Calculated properties

Crystal  Symmetry  System  Functional  Remark  Result  experiment
monoclinic Ti$_2$Nb$_2$C$_3$  C2/m, no. 12  on the lattice of W2Nb2C3  GAM  -  computed band gap 0.00 eV  -
orthorhombic AuI  Cmcm, no. 63  -  rev-vdW-DF2  -  bulk modulus 13 GPa  AuI (P42/ncm): bulk modulus 18.1 GPa (295 K, synchrotron powder XRD in a diamond-anvil cell to 3.3 GPa)
orthorhombic HfTiV$_2$N$_4$  Pmm2, no. 25  -  PET-OMat-S (machine-learned potential)  without LO-TO splitting  highest zone-center phonon 608 cm-1  -
Mo2WAl  P4/mmm  -  optPBE-vdW  -  lowest optical phonon at the zone centre (negative if imaginary) 131.5 cm⁻¹  -
hexagonal Mn$_4$GaC$_2$As  P$\bar{6}$m2, no. 187  at 3 GPa  r²SCAN  -  change in volume -2.187 %  -
rhombohedral Ni$_4$In$_2$Sn  R$\bar{3}$m, no. 166  -  vdW-DF-cx  -  density of states within about 0.2 eV of the Fermi level 0.847 states/eV per atom  -
BaRhIrSn2  I-4m2  +1.2% biaxial strain in the (100) plane  HSE06  -  volume 24.3 Å³/atom  -
hexagonal YNi$_2$In  P6$_3$/mmc, no. 194  -  MACE-MPA-0 (machine-learned potential)  -  elastic constant C44 39.47 GPa; Poisson's ratio (Hill average) 0.298; longitudinal speed of sound in a polycrystal 4.084 km/s; transverse speed of sound in a polycrystal 2.190 km/s; elastic Debye temperature 276.3 K  -
trigonal In$_2$Al$_6$P$_5$As$_3$  P3m1, no. 156  -  r²SCAN  -  lattice constant a 3.985 Å; lattice constant c 26.29 Å; density 3.541 g/cm³; mean distance to the nearest neighbour 2.415 Å  -
monoclinic Ti$_3$Al$_7$  C2/m, no. 12  -1.2% biaxial strain in the (001) plane  r²SCAN  -  volume 15.4 Å³/atom  -
Ru4IrNiAl6  P4mm  -  r²SCAN  -  formation energy -0.80 eV/atom  -
rhombohedral Hg$_4$SnS$_5$  R$\bar{3}$m, no. 166  -  vdW-DF-C09  -  formation energy -0.47 eV/atom  -
hexagonal Ta$_4$Ni$_3$  P6/mmm, no. 191  -  EAM (force field)  -  shear modulus (Hill average) 39.94 GPa; Young's modulus (Hill average) 109.8 GPa; elastic constant C11 239.8 GPa; elastic constant C12 120.9 GPa; elastic constant C13 76.26 GPa; elastic constant C33 292.2 GPa  -
tetragonal CrFe$_5$Al$_2$  I4/mmm, no. 139  -1.2% uniaxial strain along [001]  PBEsol  -  magnetic moment 0.51 μB/atom  -
tetragonal Sn$_3$CGe$_2$  P$\bar{4}$m2, no. 115  -  r²SCAN  -  lattice constant a 4.069 Å; lattice constant c 17.44 Å; density 5.905 g/cm³; mean distance to the nearest neighbour 2.461 Å; shortest distance from Sn to its first shell of neighbours 2.332 Å; longest distance from Sn to its first shell of neighbours 2.599 Å  -
hexagonal CsRbLa$_2$O$_4$  P$\bar{6}$m2, no. 187  -3% uniaxial strain along [1-100], other dimensions held  PBEsol  -  median energy of the optical transitions 8.466 eV; energy relative to the unstrained cell 9.228 meV/atom; uniaxial stress, positive in tension -4.853 GPa  -
tetragonal Y$_4$AuHg  P4/mmm, no. 123  on the lattice of Y4AuZn  PBEsol  -  density of states within about 0.2 eV of the Fermi level 1.747 states/eV per atom; shear modulus (Hill average) 21.42 GPa; Young's modulus (Hill average) 57.92 GPa; elastic constant C11 90.84 GPa; elastic constant C12 57.93 GPa; elastic constant C13 58.64 GPa  -
rhombohedral Ni$_3$AgCu$_2$In$_2$  R3m, no. 160  -  r²SCAN  -  density of states within about 0.2 eV of the Fermi level 0.541 states/eV per atom  -
AgGaTe2  I-42d  +1.5% biaxial strain in the (001) plane, other dimensions held  HSE06  -  computed smallest direct gap 1.089 eV; hole mass (harmonic mean over directions) 0.208 m_e; energy relative to the unstrained cell 3.840 meV/atom; mean in-plane stress, positive in tension 1.339 GPa  unstrained AgGaTe2 (I-42d): band gap 1.32 eV
cubic VFeCoGa  F$\bar{4}$3m, no. 216  -0.8% uniaxial strain along [001]  PBEsol+DMFT  -  largest lasting moment of a d shell in the paramagnet 0.518 μB; largest instantaneous moment of a d shell 1.776 μB; mass enhancement of the quasiparticles 1.762  -
orthorhombic VNiGe  Pnma, no. 62  -  r²SCAN  -  lattice constant a 6.122 Å; lattice constant b 3.537 Å; lattice constant c 7.101 Å; density 7.872 g/cm³; mean distance to the nearest neighbour 2.384 Å; shortest distance from Ni to another atom 2.296 Å  -
orthorhombic Y$_3$Li$_4$Ge$_4$  Immm, no. 71  -  HISS  -  computed band gap 0.00 eV  -
cubic Li$_3$SbO$_4$  P$\bar{4}$3n, no. 218  -  r²SCAN  -  density 3.921 g/cm³; mean distance to the nearest neighbour 1.950 Å; lattice constant a 5.593 Å; mean distance from the Li site to its 4 nearest neighbours 2.048 Å  -
D03 Fe$_3$Si  -  -  revTPSS  -  formation energy -0.39 eV/atom  formation enthalpy -94.1 kJ/mol (298 K)
tetragonal NbW$_8$  I4/mmm, no. 139  +1.5% biaxial strain in the (001) plane  PBEsol  -  density of states within about 0.2 eV of the Fermi level 0.415 states/eV per atom; energy relative to the unstrained cell 12.31 meV/atom; mean in-plane stress, positive in tension 8.035 GPa  -
tetragonal Ni$_2$MnSb  P4$_2$/mmc, no. 131  -  PBEsol  -  formation energy 0.05 eV/atom  -
tetragonal Sr$_2$ZrAu$_3$Sb$_4$  P$\bar{4}$m2, no. 115  -  r²SCAN  -  formation energy -0.62 eV/atom  -
hexagonal CoIn$_2$  P6$_2$22, no. 180  at 7.5 GPa  PBEsol  -  density of states within about 0.4 eV of the Fermi level 0.843 states/eV per atom; enthalpy relative to the Fddd structure 7.510 meV/atom  -
orthorhombic ZrRhGa  Pnma, no. 62  -  SevenNet-l3i5 (machine-learned potential)  -  bulk modulus 131 GPa  -
Cd3Hg2SSe4  R3m  -1% uniaxial strain along [0001]  MS-PBEl  -  volume 28.8 Å³/atom  -
monoclinic Hf$_2$CrSi$_2$  C2/m, no. 12  spins ferromagnetic  vdW-DF  -  computed band gap 0.00 eV  -
rhombohedral Rh$_2$Cu$_3$  R$\bar{3}$m, no. 166  -  PBEsol  -  density of states within about 0.2 eV of the Fermi level 0.850 states/eV per atom; shear modulus (Hill average) 93.79 GPa; Young's modulus (Hill average) 245.0 GPa; elastic constant C11 379.6 GPa; elastic constant C12 145.2 GPa; elastic constant C13 125.1 GPa  -